{"compound": "Mn4Pd5Pt", "space_group": "C2/m", "method": "r²SCAN", "shear modulus [GPa]": 67.1, "Young's modulus [GPa]": 176, "Poisson ratio": 0.31, "density [g/cm³]": 10.6, "hydrostatic bulk modulus [GPa]": 155, "universal anisotropy index": 0.96}
{"compound": "Y10Ga3Bi3", "space_group": "P-62m, #189", "method": "r²SCAN", "shear modulus [GPa]": 42.6, "Young's modulus [GPa]": 104, "Poisson ratio": 0.22, "density [g/cm³]": 6.43, "hydrostatic bulk modulus [GPa]": 62.3, "universal anisotropy index": 0.08}
{"compound": "Nb3Te4", "space_group": "P63/m, #176", "measured": "bulk modulus 70 GPa (synchrotron powder X-ray diffraction in a diamond anvil cell)", "method": "r2SCAN+rVV10", "shear modulus [GPa]": 41.1, "Young's modulus [GPa]": 102, "Poisson ratio": 0.24, "density [g/cm³]": 7.20, "hydrostatic bulk modulus [GPa]": 65.0, "universal anisotropy index": 0.53}
{"compound": "Sc3MoO6", "space_group": "R-3, #148", "method": "r2SCAN+U", "shear modulus [GPa]": 74.6, "Young's modulus [GPa]": 197, "Poisson ratio": 0.32, "density [g/cm³]": 4.50, "hydrostatic bulk modulus [GPa]": 185, "universal anisotropy index": 0.13}
{"compound": "PdGe2Te4", "space_group": "R-3m, #166", "method": "r2SCAN+rVV10", "shear modulus [GPa]": 22.6, "Young's modulus [GPa]": 56.3, "Poisson ratio": 0.24, "density [g/cm³]": 6.81, "hydrostatic bulk modulus [GPa]": 33.7, "universal anisotropy index": 1.2}
{"compound": "La6Mg23Ru", "space_group": "Fm-3m", "method": "r²SCAN", "shear modulus [GPa]": 23.3, "Young's modulus [GPa]": 58.3, "Poisson ratio": 0.25, "density [g/cm³]": 3.16, "hydrostatic bulk modulus [GPa]": 39.5, "universal anisotropy index": 0.47}
{"compound": "Mn3InC", "space_group": "Pm-3m, #221", "method": "r²SCAN", "shear modulus [GPa]": 69.0, "Young's modulus [GPa]": 172, "Poisson ratio": 0.25, "density [g/cm³]": 7.10, "hydrostatic bulk modulus [GPa]": 114, "universal anisotropy index": 0.16}
{"compound": "Ba5Ge2Sb", "space_group": "I4/mcm, #140", "method": "r²SCAN", "shear modulus [GPa]": 17.5, "Young's modulus [GPa]": 43.3, "Poisson ratio": 0.24, "density [g/cm³]": 5.02, "hydrostatic bulk modulus [GPa]": 27.3, "universal anisotropy index": 0.22}
{"compound": "Y2Au3Zn4Ga", "space_group": "P-4m2", "method": "r²SCAN", "shear modulus [GPa]": 19.9, "Young's modulus [GPa]": 56.1, "Poisson ratio": 0.41, "density [g/cm³]": 9.65, "hydrostatic bulk modulus [GPa]": 99.0, "universal anisotropy index": 3.1}
{"compound": "YFe2Al", "space_group": "Pmma", "method": "r²SCAN", "shear modulus [GPa]": 55.1, "Young's modulus [GPa]": 137, "Poisson ratio": 0.25, "density [g/cm³]": 5.45, "hydrostatic bulk modulus [GPa]": 89.8, "universal anisotropy index": 0.99}
{"compound": "trirutile-type NiTa2O6", "method": "r2SCAN+U", "shear modulus [GPa]": 95.4, "Young's modulus [GPa]": 248, "Poisson ratio": 0.30, "density [g/cm³]": 8.41, "hydrostatic bulk modulus [GPa]": 208, "universal anisotropy index": 1.3}
{"compound": "Sc3Zr3NiTe2", "space_group": "P-62m", "method": "r²SCAN", "shear modulus [GPa]": 62.2, "Young's modulus [GPa]": 155, "Poisson ratio": 0.24, "density [g/cm³]": 6.32, "hydrostatic bulk modulus [GPa]": 101, "universal anisotropy index": 0.18}
{"compound": "Pt6GaSb", "space_group": "P4/mmm, #123", "method": "r²SCAN", "shear modulus [GPa]": 55.4, "Young's modulus [GPa]": 153, "Poisson ratio": 0.39, "density [g/cm³]": 17.9, "hydrostatic bulk modulus [GPa]": 224, "universal anisotropy index": 0.19}
{"compound": "LaYAs2", "space_group": "R-3m, #166", "method": "r2SCAN+rVV10", "shear modulus [GPa]": 50.0, "Young's modulus [GPa]": 123, "Poisson ratio": 0.23, "density [g/cm³]": 5.83, "hydrostatic bulk modulus [GPa]": 77.1, "universal anisotropy index": 0.67}
{"compound": "Ag3MnCr2Se6", "space_group": "C2/m, #12", "method": "r²SCAN", "shear modulus [GPa]": 19.4, "Young's modulus [GPa]": 53.6, "Poisson ratio": 0.38, "density [g/cm³]": 6.63, "hydrostatic bulk modulus [GPa]": 74.2, "universal anisotropy index": 1.9}
{"compound": "SrZr2F10", "space_group": "C2/c, #15", "method": "r²SCAN", "shear modulus [GPa]": 19.7, "Young's modulus [GPa]": 51.0, "Poisson ratio": 0.30, "density [g/cm³]": 3.97, "hydrostatic bulk modulus [GPa]": 41.6, "universal anisotropy index": 2.9}